{"formula": "SOD-MgO", "xc": "DFT (PBEsol)", "Hill-averaged Poisson ratio": 0.348, "isotropic aggregate VP [km s⁻¹]": 7.899, "shear sound speed (polycrystalline) [km s⁻¹]": 3.816, "θD from elastic constants [K]": 523.2, "experiment": "MgO (Fm-3m): Poisson's ratio = 0.18 (295 K, Voigt-Reuss-Hill average of measured elastic constants), longitudinal speed of sound = 9.5 km/s (298 K), Debye temperature = 946 K (calorimetric, low-temperature limit); MgO (rock salt, Fm-3m): transverse speed of sound = 6.039 km/s (293 K, Hill average of single-crystal constants, resonance)"}
{"formula": "CuIn", "sg": "P63/mmc", "case": "+3% uniaxial strain along [1-100]", "xc": "rMS-RPBEl", "atomic volume [A^3/atom]": 18.8}
{"formula": "ordered Hf2In0.5Al0.5", "sg": "P-6m2, No. 187", "xc": "MACE-MPA-0 (machine-learned potential)", "remark": "without LO-TO splitting", "highest Γ-point phonon frequency [cm-1]": 266}
{"formula": "Ta3Cr", "sg": "P4/mmm, No. 123", "case": "+2% equibiaxial strain in (100)", "xc": "PET-OMat-S (machine-learned potential)", "atomic volume [A^3/atom]": 16.9}
{"formula": "Ga2NAs", "sg": "P3m1, No. 156", "xc": "DFT (PBEsol)", "remark": "doubtful", "c-axis Drude plasma frequency [eV]": 1.942, "product of resistivity and electron mean free path along the c direction [10⁻¹⁶ Ω m²]": 77.43}
{"formula": "Hf4AgCu", "sg": "P4/mmm, No. 123", "xc": "r2SCAN-L", "atomic volume [A^3/atom]": 19.6}
{"formula": "LaAgCdSb2", "sg": "P3m1, No. 156", "xc": "SCAN", "theoretical Eg [eV]": 0.38}
{"formula": "Ir2B", "sg": "Pnnm, No. 58", "xc": "HSE06 hybrid DFT", "atomic volume [A^3/atom]": 12.2}
{"formula": "ε-Cu3Sn", "sg": "Pmmn, No. 59", "case": "+0.8% equibiaxial strain in (001)", "xc": "r2SCAN meta-GGA", "distance from Sn to its farthest first-shell neighbor [Å]": 2.767, "out-of-plane strain normal to (001) [%]": -1.024}
{"formula": "Mg2Zn4SSe2Te3", "sg": "Pm", "xc": "MACE-MPA-0 (machine-learned potential)", "bulk modulus K [GPa]": 46}
{"formula": "HfSnSe3Te", "sg": "P3m1, No. 156", "xc": "optB88-vdW", "C33 [GPa]": 33.02, "C44 [GPa]": 8.24, "Hill-averaged Poisson ratio": 0.265}
{"formula": "BaHgGa2Al", "sg": "I-4m2, No. 119", "xc": "PET-MAD-S 1.6 (machine-learned potential)", "remark": "without LO-TO splitting", "highest Γ-point phonon frequency [cm-1]": 227}